{"formula": "L12 PtFe3", "xc": "DFT-LDA", "net magnetization [μ_B/atom]": 1.87, "experiment": "Fe0.75Pt0.25 (alloy, Fm-3m): saturation moment per atom 2.27 μB (experiment)"}
{"formula": "tetragonal Sn4Cu4LaGd", "sg": "P4mm", "xc": "PBE+U", "net magnetization [μ_B/atom]": 0.71}
{"formula": "monoclinic AlMn2P", "sg": "P21", "xc": "GGA-PBE", "net magnetization [μ_B/atom]": 0.50}
{"formula": "tetragonal NiPtFe3", "sg": "P4mm", "xc": "GGA-PBEsol", "remark": "doubtful", "net magnetization [μ_B/atom]": 1.81}
{"formula": "rhombohedral SnMnTe3", "sg": "R3", "xc": "r²SCAN", "net magnetization [μ_B/atom]": 0.69}
{"formula": "tetragonal Al2AgMn", "sg": "P4/mmm", "xc": "GGA-PBEsol", "net magnetization [μ_B/atom]": 0.51}
{"formula": "monoclinic Cr2NaS4", "sg": "P2/m", "xc": "GGA-PBEsol", "net magnetization [μ_B/atom]": 0.72}
{"formula": "orthorhombic CrIrSr4O8", "sg": "Cmmm", "xc": "r²SCAN", "net magnetization [μ_B/atom]": 0.07}
{"formula": "hexagonal PtNi", "sg": "P-6m2", "xc": "revPBE", "net magnetization [μ_B/atom]": 0.54, "experiment": "Ni0.5Pt0.5 (alloy, Fm-3m): saturation moment per atom 0.22 μB (average moment per atom)"}
{"formula": "tetragonal PtFeSr2O6", "sg": "P4/mmm", "xc": "HSEsol", "net magnetization [μ_B/atom]": 0.39}
{"formula": "VHfNbO6", "sg": "Cm", "case": "on the lattice of VTiNbO6", "xc": "GGA-PBE", "net magnetization [μ_B/atom]": 0.22}
{"formula": "C14 Laves phase Fe2Nb", "sg": "P63/mmc", "xc": "DFT-LDA", "remark": "doubtful", "net magnetization [μ_B/atom]": 0.14}
{"formula": "rhombohedral CoFe3Li4Se8", "sg": "R-3m", "xc": "vdW-DF-C09", "net magnetization [μ_B/atom]": 0.19}
{"formula": "VZrSe2Te2", "case": "sheet, in-plane εxx = εyy = +0.8%", "xc": "PW91", "net magnetization [μ_B/atom]": 0.22}
{"formula": "tetragonal Pt2AgNi", "sg": "P4/mmm", "case": "at the lattice parameters of NiAgCu2", "xc": "GGA-PBE", "net magnetization [μ_B/atom]": 0.18}
{"formula": "rhombohedral Co4Ti5Sb4", "sg": "R3m", "xc": "GGA-PBE", "net magnetization [μ_B/atom]": 0.24}